formula	space group	system	method	remark	result	experiment
monoclinic GaIn3N3Sb	Pm	-	vdW-DF-C09	-	atomic volume 19 Å^3/atom	-
monoclinic AlInO3	C2/m	+4.5% uniaxial strain along [001], other dimensions held	DFT (PBEsol)	-	calculated minimum direct energy gap 2.314 eV	-
rhombohedral ZrFe2PbO6	R3	-	HSEsol	-	calculated band gap 2.7 eV	-
wurtzite InN	P63mc	+1.5% shear strain between [11-20] and [0001]	r2SCAN+D3(BJ)	doubtful: the gap is so narrow that the bands may be crossed or inverted	calculated minimum direct energy gap 0.081 eV	unstrained InN (P63mc): band gap 0.7 eV (300 K, direct)
tetragonal SrLi4Se2I2	P4/mmm	-2% uniaxial strain along [110]	PET-OMAD-S (machine-learned potential)	-	strain energy per atom 1.582 meV/atom; uniaxial tensile stress (negative in compression) -0.946 GPa	-
cubic Laves phase Co2Hf	-	+3% uniaxial strain along [001], other dimensions held	DFT (PBE)	-	DOS within ~0.2 eV of EF 1.290 states/eV per atom; spin polarization ratio near the Fermi energy -49.28 %; largest local magnetic moment (spin contribution) 0.857 μB; strain energy per atom 9.159 meV/atom; uniaxial tensile stress (negative in compression) 7.357 GPa	-
orthorhombic ordered KCl0.25Br0.75	Cmmm	-	PET-MAD-S 1.6 (machine-learned potential)	-	heat of formation -2.1 eV atom⁻¹	-
rhombohedral In2Ga2AsBi3	R3m	-	MACE-MPA-0+D3(BJ) (machine-learned potential)	-	B0 49 GPa	-
monoclinic ordered Mg0.5Zn0.5FeF5	C2	-	optB88-vdW	not the ground state	heat of formation -2.7 eV atom⁻¹	-
orthorhombic ordered Hf0.5Zr0.5TaSi2	Pmm2	+2% biaxial strain in the (001) plane	rev-vdW-DF2	-	DOS within ~0.2 eV of EF 0.456 states/eV per atom	-
GeTe	P63mc	-	CHGNet 0.3.0 (machine-learned potential)	-	atomic volume 33 Å^3/atom	GeTe (Fm-3m): volume 26.81 Å³/atom (diffraction)
orthorhombic Cr2Y5B7	Cmmm	-	DFT (PBE)	-	unit-cell parameter a 8.264 angstrom; b 14.52 angstrom; cell length c 3.679 angstrom	-
trigonal TaSSe	P3m1	on the lattice of HfSSe	optB88-vdW	without LO-TO splitting	highest phonon wavenumber at q = 0 (without LO–TO splitting) 300 cm^-1	-
orthorhombic CoNa3Cs2O4	Ibam	-	PBE+U	-	largest local magnetic moment (spin contribution) 2.930 μB	-
tetragonal Cu3NiRu	I4mm	-1.6% biaxial strain in the (110) plane	DFT (PBEsol)	-	atomic volume 11 Å^3/atom	-
monoclinic ordered K0.5Na0.5HS	Pm	-	DFT (PBE)	-	hole eff. mass (directional harmonic avg.) 1.044 mₑ; polycrystalline shear modulus in the Voigt-Reuss-Hill approximation 5.44 GPa; Young's modulus E in the Hill approximation 13.73 GPa; Poisson's ratio νH in the Hill approximation 0.261; vL (polycrystal) 3.209 km s⁻¹	-